Calculated properties

Fe3O4 (triiron tetraoxide) (space group Fd-3m), -0.8% biaxial strain in the (110) plane | PBEsol (remark: not the ground state) | net spin moment: 0.86 μB/atom [observed: unstrained Fe3O4 (cubic inverse spinel, Fd-3m): saturation moment per atom = 0.5814 μB]
CeRhCd2In3 (space group P-4m2) | PBEsol | formation energy from the elements: -0.33 eV per atom
NbMoGa10 (space group R-3) | SevenNet-0 (machine-learned potential) | elastic modulus C44: 17.55 GPa | Poisson's ratio νH in the Hill approximation: 0.438 | isotropic aggregate VP: 3.686 km s⁻¹ | polycrystalline transverse sound velocity: 1.221 km s⁻¹ | ΘD (elastic): 162.5 K
KFeSe2 (space group C2/c) | r²SCAN | largest on-site spin moment: 3.222 μ_B [observed: ordered moment = 3 μB (powder, for Fe, neutron diffraction)]
ScAlO3 (scandium orthoaluminate) (space group Cm) | r²SCAN (remark: doubtful: it includes the strain energy of another functional's geometry) | formation energy from the elements: -3.45 eV per atom
Lu4PdGe8 (space group Pmm2), at 5 GPa | PBEsol | D(E) averaged from about 0.4 eV below to about 0.4 eV above EF: 0.334 states/eV per atom
SnVS4, sheet | PBE | net spin moment: 0.12 μB/atom
CdSnSb2 (space group R3m) | MACE-MPA-0 (machine-learned potential) | mean atomic volume: 36.0 Å³ per atom
InSbTe3, atomically thin sheet | PBEsol | mean in-plane stiffness (2D Young's modulus): 50.36 N/m
ordered Ta0.4Nb0.6C (space group Immm), +1.5% uniaxial strain along [100] | PET-OMAD-S (machine-learned potential) | mean atomic volume: 11.1 Å³ per atom
SnSi5C6 (space group P3m1), +1.5% uniaxial strain along [0001] | MACE-MPA-0 (machine-learned potential) | mean atomic volume: 11.6 Å³ per atom
SnPb5Si2 (space group P3m1) | PBE | lowest q = 0 optical phonon frequency ν_opt (minus sign if imaginary): 16.00 cm^-1